According to PBEsol ΔSCF, scaled to measurement, NaLiCaI₄ (sodium lithium calcium iodide) [P2/m] has an estimated position of the lowest-energy 4f–5d absorption of trivalent cerium of 3.32 eV.
According to r2SCAN, Mg2As2O7 [P21/c] has a V/N of 11.8 Å3/atom. In experiments on Mg2As2O7 (C2/m), the volume is 11.77 Å³/atom (diffraction).
According to r2SCAN+rVV10, the Ba-Sn compound Ba₅Sn₃ [P6₃/mcm] (remark: the magnetic order is undecided) has a highest magnetic moment on any atom of 0.09 μ_B, a saturation magnetisation μ_0M_s of 0.02 T, an absolute value of the spin polarization at EF of 10 % and an energy advantage of parallel spin alignment over the best alternative arrangement of 0.4 meV per magnetic atom.
At the r2SCAN+rVV10 level, UMoO₆ (uranium molybdenum oxide) [C2/m] shows a density of 5.97 g/cm³ and an E_coh of 6.29 eV atom⁻¹.
At the r2SCAN level, TlLaThTiO₆ [P4/nmm] shows a net spin moment of 0.00 μB per atom.
At the r2SCAN level, Zr3Tl2C2 [R-3m] shows a V/N of 17.9 Å3/atom.
At the r2SCAN level, the (212) facet of Ta-W-Pd compound TaW₂Pd [P4₂/mmc] shows a surface energy γ of 2.72 J/m².
At the r2SCAN level, the (103) surface of ThCr2Si2-type BaPd2As2 [I4/mmm] shows a work function Φ of 3.43 eV.